Computed values

rock-salt tin arsenide by PET-OMat-S (machine-learned potential) → longitudinal speed of sound in a polycrystal 4.213 km/s, transverse speed of sound in a polycrystal 2.418 km/s, elastic Debye temperature 275.9 K [observed: Debye temperature 204 K (single crystal, calorimetric, T^3 term of low-temperature specific heat)]
orthorhombic manganese silicon nitride [Pna2_1], under biaxial strain of +2.4% in the (001) plane by GGA-PBEsol → volume 11 Å³ per atom [observed: unstrained MnSiN2 (Pna21): volume 10.83 Å³/atom (diffraction)]
monoclinic GeSeO4 [P2/m], 7.5 GPa by optB88-vdW+U → theoretical band gap 1.2 eV
BaPbZr2O6 [Pmm2] by HSE06@PBE → theoretical smallest direct gap 4.942 eV
rhombohedral YSc2InN4 (yttrium scandium indium nitride) [R-3m], ε = -3.6% along [0001], all other strain components zero by HSE → theoretical band gap 1.7 eV
cristobalite-type boron phosphate by BLYP → shear modulus (Hill average) 61.16 GPa, Young's modulus (Hill average) 136.3 GPa, elastic constant C11 149.8 GPa, elastic constant C12 -35.85 GPa, elastic constant C13 43.43 GPa
α-germanium monotelluride by GGA-PBEsol → lowest optical phonon at the zone centre (negative if imaginary) 77.93 cm⁻¹
trigonal BiScAlN3 (bismuth scandium aluminum nitride) [P3m1] by PET-MAD-S 1.6 (machine-learned potential) → bulk modulus 172 GPa
trigonal InAlN2 (indium aluminum nitride) [P3m1], keeping the GaAlN2 lattice by GGA-PBE → theoretical band gap 0.8 eV [observed: Al0.5In0.5N (alloy, wurtzite, P63mc): optical gap 2.56 eV (film, sputtered on sapphire, degenerate n-type 10^20-10^21 cm-3, Burstein-Moss shifted)]
trigonal Ga2AlSb2As [P3m1] by GGA-PBE → elastic constant C44 28.05 GPa
trigonal MgZnSe2 (magnesium zinc selenide) [P3m1] by GGA-PBE (remark: without LO-TO splitting) → highest zone-center phonon frequency 311 cm⁻¹
B1 lithium chloride by PBE+D3 → mean electronic relative permittivity 2.999, long-wavelength refractive index (mean over directions) 1.732, birefringence (extraordinary less ordinary index) 0.000 [observed: electronic permittivity 2.7 (NaCl type, infrared reflectivity oscillator fit), refractive index 1.662 (at 589 nm, 298 K)]